First-principles data

InAlSb2 (R3m), +2% biaxial strain in the (0001) plane, other dimensions held by rev-vdW-DF2 → energy relative to the unstrained structure 8.143 meV atom⁻¹, average in-plane stress (tensile positive) 1.851 GPa
trigonal ZnCdPb₂Se₄ (P3m1) by r²SCAN → electron effective mass m* 0.60 m_0
monoclinic HFeOSe (Pm), -2% equibiaxial strain in (010) by r²SCAN (remark: doubtful) → DOS spin polarization near EF 11.44 %
cubic PtCo₄Mo (F4̄3m) by r²SCAN (remark: doubtful) → magnetic moment per atom 1.05 Bohr magnetons per atom
tetragonal CoCdC₄N₄Se₄ (I4̄) by DFT-LDA (remark: doubtful: it includes the strain energy of another functional's geometry) → heat of formation 0.30 eV per atom
orthorhombic Al₃In₂PAs₄ (Imm2) by MACE-MPA-0 (machine-learned potential) → heat of formation -0.38 eV per atom
triclinic C₇H₈O₂Te (P1̄), at a pressure of 2 GPa by HSE06+D3(BJ) → calculated smallest valence-to-conduction band gap at the same k-point 2.550 eV, hole eff. mass (directional harmonic avg.) 1.540 m_0
Nb10Mo (C2/m), at 4 GPa by N12 → calculated E_gap 0.00 eV
AgIn8 (I4/mmm), at 4 GPa by PET-OMAD-S (machine-learned potential) → mean atomic volume 22.6 Å^3/atom
hexagonal PdCo₃ (P6₃/mmc), NM calculation by RPA@PBEsol (remark: doubtful: it includes the strain energy of another functional's geometry) → E − E(FM start) 466.3 meV per Co atom
monoclinic Cu₉IrAg₂Ni₃ (Cm) by GGA-PBEsol → mean atomic volume 12.2 Å^3/atom
trigonal SnMgH₆ (P312) by r²SCAN → heat of formation 0.17 eV per atom
Sr2SnO4 (P42/ncm), +3.6% biaxial strain in the (001) plane by OFR2 → calculated smallest valence-to-conduction band gap at the same k-point 2.744 eV; vs experiment: unstrained Sr2SnO4 (Cmce): optical gap 4.6 eV (roughly, at an unstated temperature, by optical absorption)
trigonal Mg₂PbSnSe₂Te₂ (P3m1) by PET-OMAD-S (machine-learned potential) → mean atomic volume 31.1 Å^3/atom
Rh2Al2Sn (P-3m1) by PET-OMAD-S (machine-learned potential) → mean atomic volume 16.6 Å^3/atom
trigonal Gd₂CN₂O₂ (P3̄m1) by HSE → calculated E_gap 4.99 eV
orthorhombic PdSr₂CaO₅ (Immm) by PET-MAD-S 1.6 (machine-learned potential) → mean atomic volume 14.4 Å^3/atom
tetragonal NiPt₂Hf (I4/mmm) by RPA@r2SCAN (remark: doubtful: it includes the strain energy of another functional's geometry) → heat of formation -0.88 eV per atom
tetragonal Pb (I4/mmm) by r²SCAN → mean atomic volume 31.1 Å^3/atom; vs experiment: Pb (Fm-3m): volume 30.32 Å³/atom (diffraction)
triclinic Hg₂Cu₄SiGeS₄Se₄ (P1), -0.8% equibiaxial strain in (010) by HSE → calculated E_gap 1.12 eV
In2ScB2N5 (R3m) by PET-OMat-S (machine-learned potential) → mean atomic volume 11.6 Å^3/atom
cubic IrBa₂O₆ (Fm3̄m), +3% equibiaxial strain in (110) by HSE → calculated E_gap 0.00 eV
monoclinic K₃Cs₃H₄F₂ (C2) by r2SCAN+D3(BJ)-ATM+SOC (remark: doubtful) → electron effective mass m* 0.82 m_0
monoclinic C₁₀H₈N₆ (P2₁/c), +2.25% [100]/[010] shear strain by rVV10 → energy relative to the unstrained structure 0.124 meV atom⁻¹, shear stress σs 0.185 GPa
layered perovskite Sr2RuO4 (I4/mmm) by r²SCAN → heat of formation -2.37 eV per atom
monoclinic In₂Ru₈Sc₅Zr (P2/m) by r²SCAN → mass density 8.560 g/cc, avg. NN distance rNN 2.742 Å, unit cell dimension a 7.822 Å, unit-cell parameter b 4.537 Å, lattice parameter c 7.858 Å, cell angle beta (conventional cell) 109.6 °
tetragonal AuNiAg₂ (P4/mmm), at a pressure of 4.5 GPa by DFT-LDA → mean atomic volume 14.3 Å^3/atom
Nb2V3Pt (Cmmm) by r²SCAN → calculated E_gap 0.00 eV
GeTeSe (P-3m1) by r2SCAN+rVV10 → DOS within ~0.4 eV of EF 0.476 states/eV per atom
monoclinic LuYH₂O₂S₂ (Pm) by HLE16 (remark: doubtful) → hole eff. mass (directional harmonic avg.) 1.268 m_0
orthorhombic WAs₂ (Cmc2₁), -0.5% axial strain in the [001] direction by HSE → calculated E_gap 0.00 eV
monoclinic VTiN₂ (C2/m), +0.75% axial strain in the [001] direction by WC → mean atomic volume 9.1 Å^3/atom